Simulation summary

Y2BNBr2 (Cm) by PBE+D3(BJ) => density of states within about 0.2 eV of the Fermi level 0.336 states/eV per atom
gahnite (Al2O4Zn) by LDA => energy of formation -3.03 eV/atom; vs lab value: formation enthalpy -2071.1 kJ/mol (cubic, 298 K)
AlIn3P3Sb (Amm2, No. 38), point defect Al_Sb×, 32-atom supercell by PBE => mean outward shift of the defect site's first shell of neighbours -0.073 Å, largest shift of a host atom 0.171 Å
CrCuF4 (Cmmm, No. 65) by SevenNet-l3i5 (machine-learned potential) => shear modulus (Hill average) 12.02 GPa, Young's modulus (Hill average) 33.54 GPa
layered LiO2Ti(11-20) surface, 7.2 Å slab by PBEsol => surface energy 1.66 J/m2
Cr3Si-type AlNb3, point defect Mg_Al, with 25% magnesium by PBE => density of states within about 0.4 eV of the Fermi level 1.288 states/eV per atom
Co3IrSi4 (R3, No. 146) by MACE-MPA-0 (machine-learned potential) => shear modulus (Hill average) 115.4 GPa, Young's modulus (Hill average) 300.2 GPa, elastic constant C11 396.9 GPa, elastic constant C12 165.7 GPa, elastic constant C13 176.5 GPa, elastic constant C33 435.8 GPa
InTe (R3m, No. 160), 2D sheet, 3-layer by HSE06@PBE (remark: doubtful) => ionization energy 5.09 eV
Ba4O12PbSnZr2 (I4/mmm, No. 139) by PBEsol => energy of formation -2.75 eV/atom
hcp Fe (P63/mmc), (0001) surface, 9.6 Å film by PBEsol (remark: doubtful) => density of states within about 0.2 eV of the Fermi level 1.676 states/eV per atom
Ge3Sn (P3m1, No. 156), point defect V_Ge× (site 2 of 9), 36-atom supercell by LDA => density of states within about 0.4 eV of the Fermi level 0.236 states/eV per atom
MoSe4W (P-6m2, No. 187) by rVV10 => calculated widest gap near the Fermi level 0.836 eV, calculated gap between filled and empty levels 0.836 eV; vs lab value: Mo0.5W0.5Se2 (monolayer, P63/mmc): optical gap 1.63 eV (monolayer, 12 K, photoluminescence)
spinel CoCr2O4, point defect V_O×, 28-atom supercell by r2SCAN => mean outward shift of the defect site's first shell of neighbours -0.065 Å, largest shift of a host atom 0.172 Å
ScTiN2 (R-3m), neutral Ti-on-Sc antisite, 28-atom cell, from the pure elements by PBE (remark: doubtful: it includes the strain energy of another functional's geometry) => defect formation energy 0.33 eV
HfS2Se2Ti (P2/m, No. 10), point defect Ti_i×, 24-atom supercell by PBE+D3(BJ) => largest shift of a host atom 0.188 Å
CoNi3 (P63/mmc), (0001) surface, 6.0 Å film by PBEsol => work function 5.21 eV
CuHFCl (R3m), sheet, 4 layers by SevenNet-l3i5+D3(BJ) (machine-learned potential) => cleavage energy 0.59 J/m2
Si4VZr (F222, No. 22) by AM05 => density of states within about 0.4 eV of the Fermi level 0.323 states/eV per atom
KMnFeAs2 (Cmme) by PET-OMat-S (machine-learned potential) => energy of formation -0.31 eV/atom
Mo3N4W (Fmm2, No. 42) by r2SCAN => density of states within about 0.4 eV of the Fermi level 0.514 states/eV per atom
diamond cubic Sn(111) surface, 3.8 Å film with H-terminated surfaces by r²SCAN+rVV10 => electron affinity 4.21 eV
CoGe3Hf3Pd2(010) surface (Amm2, No. 38), 17.7 Å slab by LDA => work function 3.74 eV
FHNa2(110) surface (P4/mmm, No. 123), 4.7 Å slab by HSE06@PBE => calculated smallest direct gap 5.013 eV
CNVZr (P3m1, No. 156) by PBE => net moment 0.14 μB/atom